Computed values

Crystal, Space group, System, measured, Method, Remark, Volume [Å³ per atom]
orthorhombic In2Ga2AsBi3, #25, -, -, GGA-PBEsol, -, 32.2
bismuthinite (Bi2S3), #62, biaxially strained by +1.5% in the (100) plane, unstrained Bi2S3 (Pnma): volume 25.36 Å³/atom (diffraction), r²SCAN+D3(BJ)-ATM, -, 25.6
trigonal ZnAu, #164, (3+3) SL, ZnAu (Pm-3m): volume 15.58 Å³/atom (diffraction), GGA-PBEsol, -, 15.6
Sc2Se2Te, R-3m, -, -, rVV10, -, 26.9
monoclinic Pd4Ni, #12, -, -, SOGGA, -, 13.7
trigonal TaMoS3Se, #156, -, -, r²SCAN+D3(BJ), -, 19.3
tetragonal YGaN2, #115, -0.5% [100] uniaxial strain, -, PET-OMAD-S (machine-learned potential), -, 14.4
cubic ordered Ta0.5Nb0.5W, #225, -, -, HSE, -, 16.7
tetragonal Ga6As5Sb, #115, -, -, GFN1-xTB (tight binding), -, 24.9
orthorhombic RhPdZnIn, #35, -, -, PET-OMat-S (machine-learned potential), doubtful: it relaxed to a cell whose proportions differ from the given one's by over 8%, 15.8
monoclinic WAlS4, #14, -, -, r²SCAN, -, 18.4
Cd2InN, P63/mmc, -, -, LDA, -, 18.1